Computed values

Task: estimate the AM05 result for PtPdGa2 (P4/mmm).
Answer: volume 14.5 Å³/atom

Q: What does PBEsol give for anatase HfO2 (remark: without LO-TO splitting)?
A: The highest zone-center phonon frequency is 656 cm-1.
In experiments on HfO2 (P21/c), the highest zone-centre phonon is 773 cm⁻¹ (Raman scattering).

Task: estimate the PET-MAD-S 1.6 (machine-learned potential) result for Y3CdAlS7 (P63).
Answer: bulk modulus 58 GPa

Q: What does WC give for Ruddlesden-Popper Ba2PbO4?
A: The calculated smallest direct gap is 1.510 eV.

Task: estimate the MACE-MPA-0 (machine-learned potential) result for Ni2AgSn (F-43m) (remark: doubtful: the cell is unstable against strain in DFT).
Answer: elastic constant C11 101.3 GPa, elastic constant C12 131.0 GPa and elastic constant C44 48.01 GPa

Q: What does PBEsol give for ZrN (P63/mmc) (remark: doubtful)?
A: The density of states within about 0.2 eV of the Fermi level is 0.410 states/eV per atom and the mean Fermi velocity is 6.327 10⁵ m/s.

Task: estimate the PBE result for TiNb3C2N2 (P-6m2).
Answer: bulk modulus 290 GPa

Task: estimate the PBEsol result for YInGa2N4 (R3m) (remark: doubtful).
Answer: hole mass (harmonic mean over directions) 0.765 m_e

Q: What does LDA give for Ba2TiSnO6 (P4mm) (with the lattice vectors of Pb2TiSnO6)?
A: The mean distance to the nearest neighbour is 2.101 Å and the mean distance from the Ba site to its 8 nearest neighbours is 2.800 Å.

Q: What does PBE0 give for TiO2 (P3221)?
A: The calculated band gap is 5.63 eV.
As measured, TiO2 (phase not stated) has a band gap of 3.2 eV.

Q: What does PBEsol give for Pd2CdAl3 (Fmm2) (with the lattice vectors of Pd2InAl3)?
A: The density of states within about 0.2 eV of the Fermi level is 0.408 states/eV per atom.

Task: estimate the r2SCAN result for IrNi7Si8 (Cm) (under 6 GPa pressure).
Answer: density of states within about 0.4 eV of the Fermi level 0.238 states/eV per atom

Q: What does PBE give for ZnAg3 (Pm-3m)?
A: The density of states within about 0.2 eV of the Fermi level is 0.278 states/eV per atom, the mean Fermi velocity is 11.72 10⁵ m/s, the shear modulus (Hill average) is 27.22 GPa, the Young's modulus (Hill average) is 74.20 GPa, the elastic constant C11 is 109.4 GPa and the elastic constant C12 is 80.82 GPa.

Task: estimate the SevenNet-0 (machine-learned potential) result for WHfSi2 (Pmc21).
Answer: bulk modulus 190 GPa

Task: estimate the PBEsol result for bcc Mo.
Answer: elastic constant C44 111.2 GPa, Poisson's ratio (Hill average) 0.302, longitudinal speed of sound in a polycrystal 6.656 km/s, transverse speed of sound in a polycrystal 3.542 km/s and elastic Debye temperature 474.1 K
As measured, it has a C44 of 109 GPa (single crystal, 293 K), a Poisson's ratio of 0.3 (bcc, polycrystal, from sound speeds), a longitudinal speed of sound of 6250 m/s (298 K), a transverse speed of sound of 3.35 km/s (polycrystal, 295 K) and a Debye temperature of 450 K (low-temperature value).

Task: estimate the r²SCAN+D3(BJ) result for HfSnS4 (P-3m1) (-1.6% strain applied along the [11-20] axis).
Answer: energy relative to the unstrained cell 2.654 meV/atom and uniaxial stress, positive in tension -2.312 GPa